Simulation summary

MACE-MPA-0 (machine-learned potential) predicts that Y2InGa5 [I4/mmm] (on the lattice of Y2Al5In) has a second-order elastic constant C44 of 44.72 GPa, a VRH Poisson's ratio of 0.251, a longitudinal wave speed c_L in a polycrystal of 4.255 km s⁻¹, a S-wave velocity of the polycrystalline material of 2.455 km s⁻¹ and a Debye temperature (elastic) of 297.3 K.

PET-OMAD-S (machine-learned potential) predicts that Al2O6PbZr [P4/mmm, no. 123] has a mean atomic volume of 10.1 A^3/atom.

PBE predicts that In4Al4P4Sb3As [R3m] (+0.5% biaxial strain in the (0001) plane) has a mean atomic volume of 27.5 A^3/atom.

PBEsol gives rutile manganese(II) fluoride [P4_2/mnm, no. 136] (+3.6% biaxial strain in the (001) plane) (remark: not the ground state) an a of 5.068 Å, a unit-cell edge length c of 3.211 Å, a density of 3.743 g/cc, an average nearest-neighbor distance of 2.129 Å, a shortest bond length from F to its first coordination sphere of 2.129 Å and a maximum first-shell bond length around fluorine of 2.185 Å. As measured, unstrained MnF2 (P42/mnm) has a density of 3.891 g/cm³ (298 K). As measured, unstrained MnF2 (rutile, P42/mnm) has a = 4.873, c = 3.31 Å.

PBE predicts that As2GaIn [C2/m, no. 12] has an E_form of -0.02 eV per atom.

GFN1-xTB (tight binding) predicts that GeSn [P6_3mc, no. 186] has a mean atomic volume of 28.3 A^3/atom.

MACE-MPA-0 (machine-learned potential) predicts that NiAs-type titanium monosulfide has an E_form of -1.45 eV per atom. Experiment gives it a formation enthalpy of -269.8 kJ/mol, or -1.398 eV/atom (thermochemical tables of Kubaschewski et al.).

PBEsol predicts that GaIn3Se4 [I-42m, no. 121] has a mean atomic volume of 26.0 A^3/atom.

PET-MAD-S 1.6 (machine-learned potential) predicts that CaInP2Rb [P-4m2, no. 115] has an E_form of -0.69 eV per atom.

LDA predicts that GaIn4Sb5 [Cm, no. 8] has a mean atomic volume of 32.8 A^3/atom.

PBEsol predicts that Nb4P5Ta [P-6m2, no. 187] (-1% biaxial strain in the (0001) plane) has an a of 3.255 Å, a unit-cell edge length c of 16.74 Å, a density of 7.651 g/cc, an average nearest-neighbor distance of 2.515 Å, a shortest bond length from Nb to its first coordination sphere of 2.513 Å and a maximum first-shell bond length around niobium of 2.517 Å.

GW (G0W0@PBE) gives AlAsInP [P3m1, no. 156] a computed VBM–CBM gap of 1.34 eV.

PBEsol predicts that Au6GaSb [Pmm2, no. 25] has a density of 15.86 g/cc, an average nearest-neighbor distance of 2.831 Å, an a of 4.547 Å, a lattice parameter b of 6.486 Å, a unit-cell edge length c of 4.874 Å and a mean bond length between the Au site and its 12 nearest neighbours of 2.954 Å.

HSE06@PBE gives Cd4SeS3 [P-43m] a computed E_g^dir of 1.818 eV.

PBEsol gives Al3As4In [Amm2, no. 38] (on the lattice of GaAl3As4) an average nearest-neighbor distance of 2.438 Å and a mean bond length between the In site and its 4 nearest neighbours of 2.551 Å.

PBEsol gives Si9Sn [R3m, no. 160] (on the lattice of GeSi9) a density of states N(E) averaged over approximately E_F ± 0.2 eV of 0.095 states/eV per atom.